First-principles data

Within LDA, trigonal TiZrHfN$_3$ [#156] (remark: doubtful: it includes the strain energy of another functional's geometry) is found to have an E$_{form}$ of -2.11 eV per atom.

Within LDA, rhombohedral AlGaSe$_3$ [#148] is found to have an E$_{form}$ of -0.68 eV per atom.

Within PET-OMat-S (machine-learned potential), La2RuAlO6 [P4/mmm] is found to have a bulk modulus B$_0$ of 185 GPa.

rhombohedral ZnScInO$_4$ [#160] (at 4 GPa) was studied in MACE-MPA-0 (machine-learned potential), where its mean atomic volume equals 12.7 Å3/atom.

tetragonal CdTi$_2$Si [#139] was studied in PET-OMAD-S (machine-learned potential), where its bulk modulus B$_0$ equals 121 GPa.

Within PET-OMat-S (machine-learned potential), monoclinic Al$_5$PtTi$_2$ [#3] is found to have a Voigt–Reuss–Hill shear modulus of 37.56 GPa, a modulus of elasticity (Hill average) of 102.0 GPa, a Hill-averaged Poisson ratio of 0.358, a polycrystalline longitudinal sound velocity of 5.536 km/s, a transverse sound velocity v$_t$ of the polycrystalline aggregate of 2.601 km/s and a Θ$_D$ (elastic) of 346.5 K.

Within PBE, orthorhombic MoSnO$_4$F$_2$ [#47] is found to have a mean atomic volume of 15.6 Å3/atom.

Within LDA, MgZnO2 [Fd-3m] is found to have a ρ of 5.480 g/cm³, an average distance from each atom to its closest neighbor of 2.087 Å and a cell parameter a of 8.387 Å.

rhombohedral lutetium oxide (Lu$_2$O$_3$) [#167] was studied in LDA, where its theoretical smallest valence-to-conduction band gap at the same k-point equals 3.922 eV. Experiment gives Lu2O3 (Ia-3) a band gap of 5.5 eV (optical edge).

trigonal SiGe$_3$ [#156] was studied in GFN1-xTB (tight binding), where its mean atomic volume equals 23.7 Å3/atom.

tetragonal ZnCu$_2$Ni [#123] (at 4 GPa) was studied in PBE, where its mean atomic volume equals 11.7 Å3/atom. Measurements on ZnCu2Ni (P4/mmm) at ambient pressure find a volume of 12.01 Å³/atom (diffraction).

Within r2SCAN, monoclinic IrTaO$_4$ [#14] (remark: doubtful) is found to have a hole effective mass (harmonic mean over directions) of 1.187 m_0.

Within PBEsol, rutile titanium dioxide (+1.5% biaxial strain in the (001) plane) is found to have a strain perpendicular to the (001) plane of -0.915 %.

SiGe11 [P3m1] was studied in PBEsol, where its E$_{form}$ equals 0.02 eV per atom.

Within SevenNet-0 (machine-learned potential), tetragonal cesium silver iron chloride (Cs$_2$AgFeCl$_6$) [#123] is found to have a wavenumber of the lowest-lying optical phonon at the Brillouin zone centre (negative if imaginary) of -146.2 cm^-1.

orthorhombic thallium iodide was studied in LDA, where its bulk modulus B$_0$ equals 23 GPa. When it is measured, the bulk modulus is 17.1 GPa.

α-bismuth ferrite was studied in SCAN, where its largest on-site spin moment equals 3.957 μB. When it is measured, the ordered moment is 3.8 μB (for Fe, approximate).

Sn2GeSeTe2 [P3m1] (+3% shear strain between [1-100] and [0001]) was studied in MACE-MPA-0 (machine-learned potential), where its ΔE vs. the undeformed cell equals 1.209 meV/atom and its stress in shear equals 0.442 GPa.

monoclinic ZrHfSe$_4$ [#12] (+2.25% shear strain between [010] and [001]) was studied in PET-OMat-S+D3(BJ) (machine-learned potential), where its ΔE vs. the undeformed cell equals 1.748 meV/atom and its stress in shear equals 1.017 GPa.

Within PBEsol, an isolated sheet of ZnSnPCl (remark: doubtful) is found to have an electron affinity χ of 4.38 eV.

Within MACE-MPA-0 (machine-learned potential), Hf2ZrGeO8 [C2/m] is found to have a mean atomic volume of 10.8 Å3/atom.

InGaS2 [P-6m2] was studied in LDA, where its hole effective mass (harmonic mean over directions) equals 0.285 m_0.

monoclinic CoMnTa$_6$C$_8$ [#12] (+1% biaxial strain in the (100) plane) was studied in MACE-MPA-0 (machine-learned potential), where its mean atomic volume equals 10.4 Å3/atom.

tetragonal GaSbP$_2$ [#115] (at 1.5 GPa) was studied in PBE, where its D(E$_F$) equals 0.451 states/eV per atom and its average band velocity magnitude at E$_F$ equals 5.382 10⁵ m/s.

Hf3NbO8 [Pmm2] was studied in r2SCAN (remark: doubtful: it includes the strain energy of another functional's geometry), where its E$_{form}$ equals -3.54 eV per atom.

Within PBE, orthorhombic rubidium hydroxide (RbOH) [#63] (remark: doubtful) is found to have a hole effective mass (harmonic mean over directions) of 2.080 m_0.

monoclinic V$_2$BiLiO$_7$ [#5] was studied in PBEsol (remark: without LO-TO splitting), where its ω$_{max}$(Γ) equals 902 cm^-1.

211 MAX phase AlZr$_2$C (-1% uniaxial strain along [0001]) was studied in r2SCAN, where its cell parameter a equals 3.326 Å, its c equals 14.43 Å, its ρ equals 5.319 g/cm³, its average distance from each atom to its closest neighbor equals 2.481 Å, its shortest Zr nearest-neighbour distance equals 2.297 Å and its longest Zr bond length in the first coordination shell equals 2.297 Å. As measured, unstrained AlZr2C (P63/mmc) has a = 3.323, c = 14.57 Å (powder XRD) and a density of 5.3 g/cm³ (theoretical density from lattice parameters).

Within PBE, hexagonal IrMn$_3$ [#194] is found to have a cell parameter a of 5.167 Å, a c of 4.041 Å, a ρ of 12.69 g/cm³, an average distance from each atom to its closest neighbor of 2.460 Å, a shortest Mn nearest-neighbour distance of 2.424 Å and a longest Mn bond length in the first coordination shell of 2.742 Å. In experiments on IrMn3 (L12 (AuCu3 type), Pm-3m), the density is 11.07 g/cm³.

Within PET-OMat-S (machine-learned potential), MgZn7S6Se2 [P3m1] (+3% biaxial strain in the (0001) plane) is found to have a mean atomic volume of 22.3 Å3/atom.

orthorhombic Al$_4$AgNiCo$_2$ [#47] was studied in PBEsol, where its density of states within about 0.2 eV of the Fermi energy equals 0.434 states/eV per atom, its electron spin polarization in an energy window around E$_F$ equals 2.68 % and its largest on-site spin moment equals 0.497 μB.

Mg3ZnO4 [Cmmm] (+0.5% uniaxial strain along [100]) was studied in MACE-MPA-0 (machine-learned potential), where its ΔE vs. the undeformed cell equals 0.183 meV/atom and its σ$_{uniaxial}$ (tensile > 0) equals 1.203 GPa.